First-principles data

Formula & Space group & System & Functional & Remark & Result & measured \\
\hline
tiemannite (HgSe) & - & - & LDA & - & G_VRH 10.36 GPa; Hill-averaged Young's modulus 29.38 GPa; elastic stiffness coefficient c44 17.05 GPa; polycrystalline shear wave velocity 1.125 km/s; Debye characteristic temperature from elastic data 124.7 K & shear modulus = 14.8 GPa (isotropic average of measured elastic constants), C44 = 22 GPa (at 300 K, by pulse-echo sound-velocity measurements), Debye temperature = 151 K (from elastic constants, 10 MHz pulse-echo elastic constants) \\
ZrPdTe₂S₂ & P2/m & - & PET-OMat-S (machine-learned potential) & - & G_VRH 19.13 GPa; Hill-averaged Young's modulus 48.42 GPa; ν_VRH 0.266; longitudinal sound speed in the polycrystalline material 3.187 km/s; polycrystalline shear wave velocity 1.800 km/s; Debye characteristic temperature from elastic data 206.0 K & - \\
SnSSe & Cm & - & rVV10 & - & G_VRH 18.49 GPa; Hill-averaged Young's modulus 47.20 GPa & - \\
alpha-Ti & - & - & PET-OMAD-S (machine-learned potential) & - & G_VRH 47.73 GPa; Hill-averaged Young's modulus 124.9 GPa; elastic stiffness coefficient c11 174.6 GPa; elastic stiffness coefficient c12 79.09 GPa; elastic stiffness coefficient c13 68.97 GPa; elastic stiffness coefficient c33 195.8 GPa & shear modulus = 44.8 GPa (99.0% Ti), Young's modulus = 116 GPa (α, hcp, annealed), C11 = 162 GPa (hcp, single crystal), C12 = 90 GPa (α (hcp), single crystal, 298 K), C13 = 69 GPa (hcp alpha, single crystal, ultrasonic), C33 = 181 GPa (α (hcp), single crystal, 298 K) \\
Sr₂TiN₂Cl₂ & I4/mmm & - & SevenNet-0 (machine-learned potential) & - & G_VRH 33.77 GPa; Hill-averaged Young's modulus 82.97 GPa; elastic stiffness coefficient c11 163.4 GPa; elastic stiffness coefficient c12 66.60 GPa; elastic stiffness coefficient c13 22.03 GPa; elastic stiffness coefficient c33 39.32 GPa & - \\
Cd₂HgSe₃ (cadmium mercury selenide) & P3m1 & - & PBE & doubtful & G_VRH 13.07 GPa; Hill-averaged Young's modulus 35.73 GPa; elastic stiffness coefficient c11 66.21 GPa; elastic stiffness coefficient c12 37.54 GPa; elastic stiffness coefficient c13 30.28 GPa; elastic stiffness coefficient c33 72.60 GPa & - \\
Co-Au-Ag compound CoAu₂Ag & Pmm2 & - & MACE-MPA-0 (machine-learned potential) & - & G_VRH 28.41 GPa; Hill-averaged Young's modulus 79.23 GPa; ν_VRH 0.394; longitudinal sound speed in the polycrystalline material 3.402 km/s; polycrystalline shear wave velocity 1.421 km/s; Debye characteristic temperature from elastic data 187.8 K & - \\
LiSrTiH₆ (lithium strontium titanium hydride) & F4̄3m & - & PET-OMat-S (machine-learned potential) & - & G_VRH 21.19 GPa; Hill-averaged Young's modulus 53.18 GPa; elastic stiffness coefficient c11 63.98 GPa; elastic stiffness coefficient c12 22.23 GPa; elastic stiffness coefficient c44 21.40 GPa; ν_VRH 0.255 & - \\
K₂La₂V₃O₁₀ (potassium lanthanum vanadium oxide) & I4/mmm & - & CHGNet 0.3.0 (machine-learned potential) & - & G_VRH 27.69 GPa; Hill-averaged Young's modulus 73.40 GPa; elastic stiffness coefficient c11 139.7 GPa; elastic stiffness coefficient c12 44.59 GPa; elastic stiffness coefficient c13 50.13 GPa; elastic stiffness coefficient c33 80.99 GPa & - \\
Ga₄P₂AsSb & R3m & - & MACE-MPA-0+D3(BJ) (machine-learned potential) & doubtful: the cell is unstable against strain in DFT & G_VRH 33.71 GPa; Hill-averaged Young's modulus 87.22 GPa; elastic stiffness coefficient c11 116.6 GPa; elastic stiffness coefficient c12 45.17 GPa; elastic stiffness coefficient c13 43.73 GPa; elastic stiffness coefficient c33 136.7 GPa & - \\
Na6ZnTl2 & C2/m & - & PET-MAD-S 1.6 (machine-learned potential) & doubtful & G_VRH 7.94 GPa; Hill-averaged Young's modulus 20.90 GPa; ν_VRH 0.316; longitudinal sound speed in the polycrystalline material 2.736 km/s; polycrystalline shear wave velocity 1.420 km/s; Debye characteristic temperature from elastic data 154.6 K & - \\
Ga₃As₂Sb & I4̄m2 & - & PET-OMat-S (machine-learned potential) & - & G_VRH 33.23 GPa; Hill-averaged Young's modulus 82.48 GPa; elastic stiffness coefficient c11 102.6 GPa; elastic stiffness coefficient c12 19.62 GPa; elastic stiffness coefficient c13 37.94 GPa; elastic stiffness coefficient c33 81.82 GPa & - \\
W₂MoN₃ (tungsten molybdenum nitride) & R3 & - & PET-MAD-S 1.6 (machine-learned potential) & - & G_VRH 68.42 GPa; Hill-averaged Young's modulus 188.2 GPa; elastic stiffness coefficient c11 322.0 GPa; elastic stiffness coefficient c12 133.2 GPa; elastic stiffness coefficient c13 264.4 GPa; elastic stiffness coefficient c33 558.0 GPa & - \\
PtPdNi₂Ge₄ (platinum palladium nickel germanide) & Pm & - & PET-OMat-S (machine-learned potential) & - & G_VRH 42.73 GPa; Hill-averaged Young's modulus 115.0 GPa & - \\
B3 MgS & - & - & PBE & - & G_VRH 19.50 GPa; Hill-averaged Young's modulus 52.26 GPa; elastic stiffness coefficient c44 29.84 GPa; polycrystalline shear wave velocity 3.137 km/s; Debye characteristic temperature from elastic data 365.5 K & - \\
ScYAl₂O₆ (scandium yttrium aluminum oxide) & P3̄m1 & - & SevenNet-0 (machine-learned potential) & - & G_VRH 85.53 GPa; Hill-averaged Young's modulus 221.6 GPa; elastic stiffness coefficient c11 260.2 GPa; elastic stiffness coefficient c12 129.8 GPa; elastic stiffness coefficient c13 140.4 GPa; elastic stiffness coefficient c33 287.4 GPa & - \\
rock-salt MgO & - & - & r2SCAN & - & G_VRH 138.8 GPa; Hill-averaged Young's modulus 328.7 GPa; elastic stiffness coefficient c11 324.5 GPa; elastic stiffness coefficient c12 98.18 GPa; elastic stiffness coefficient c44 159.1 GPa & shear modulus = 130.2 GPa (periclase (rocksalt), 298 K, adiabatic), Young's modulus = 300 GPa (298 K), C11 = 297.8 GPa (periclase, single crystal, 298 K), C12 = 93 GPa (cubic), C44 = 148 GPa (single crystal, 298 K, adiabatic) \\
rock-salt CdS & Fm-3m & - & LDA & - & G_VRH 39.70 GPa; Hill-averaged Young's modulus 104.2 GPa; elastic stiffness coefficient c11 156.7 GPa; elastic stiffness coefficient c12 60.30 GPa; elastic stiffness coefficient c44 34.86 GPa; ν_VRH 0.312 & CdS (P63mc): shear modulus = 15 GPa, Young's modulus = 45 GPa, Poisson's ratio = 0.364 (isotropic average of measured elastic constants) \\
NbGeO4 & Cmmm & - & MACE-MPA-0 (machine-learned potential) & - & G_VRH 93.12 GPa; Hill-averaged Young's modulus 240.1 GPa; ν_VRH 0.289; longitudinal sound speed in the polycrystalline material 7.421 km/s; polycrystalline shear wave velocity 4.041 km/s; Debye characteristic temperature from elastic data 600.9 K & - \\
Ga₅AlP₄As₂ & Cm & - & GFN1-xTB (tight binding) & - & G_VRH 32.77 GPa; Hill-averaged Young's modulus 84.26 GPa; ν_VRH 0.285; Vickers hardness (empirical model) 4.949 GPa; longitudinal sound speed in the polycrystalline material 5.247 km/s; polycrystalline shear wave velocity 2.875 km/s & - \\
TiO2(B) & C2/m & - & MACE-MPA-0 (machine-learned potential) & - & G_VRH 59.47 GPa; Hill-averaged Young's modulus 159.5 GPa; ν_VRH 0.341; longitudinal sound speed in the polycrystalline material 8.280 km/s; polycrystalline shear wave velocity 4.069 km/s; Debye characteristic temperature from elastic data 589.2 K & TiO2 (P42/mnm): longitudinal speed of sound = 9.26 km/s (Voigt-Reuss-Hill average of measured elastic constants); TiO2 (rutile, P42/mnm): shear modulus = 108.1 GPa (isotropic polycrystalline average), Poisson's ratio = 0.278 (single crystal, 298 K, Hill average from single-crystal constants, ultrasonic pulse), transverse speed of sound = 5400 m/s (average value), Debye temperature = 780.1 K (298 K, from elastic constants, Hill average of single-crystal elastic constants, ultrasonic pulse); TiO2 (tetragonal): Young's modulus = 280 GPa \\
CdZnS₂ (cadmium zinc sulfide) & P4̄m2 & in the unit cell of CdZnSe₂ & PET-OMAD-S (machine-learned potential) & - & G_VRH 25.13 GPa; Hill-averaged Young's modulus 60.63 GPa; elastic stiffness coefficient c11 71.81 GPa; elastic stiffness coefficient c12 7.36 GPa; elastic stiffness coefficient c13 22.94 GPa; elastic stiffness coefficient c33 59.82 GPa & - \\
W-Ta compound WTa & Cmmm & - & MACE-MPA-0 (machine-learned potential) & - & G_VRH 95.18 GPa; Hill-averaged Young's modulus 258.0 GPa; ν_VRH 0.355; longitudinal sound speed in the polycrystalline material 4.877 km/s; polycrystalline shear wave velocity 2.310 km/s; Debye characteristic temperature from elastic data 301.1 K & - \\
Ga₂Al₂SbPAs₂ & Aem2 & - & PET-OMat-S (machine-learned potential) & - & G_VRH 37.32 GPa; Hill-averaged Young's modulus 93.03 GPa; highest Γ-point phonon frequency of the simulation cell 392.6 1/cm; ΔE vs. Fmm2 order 9.796 meV atom⁻¹; ν_VRH 0.246; Vickers hardness (empirical model) 5.636 GPa & - \\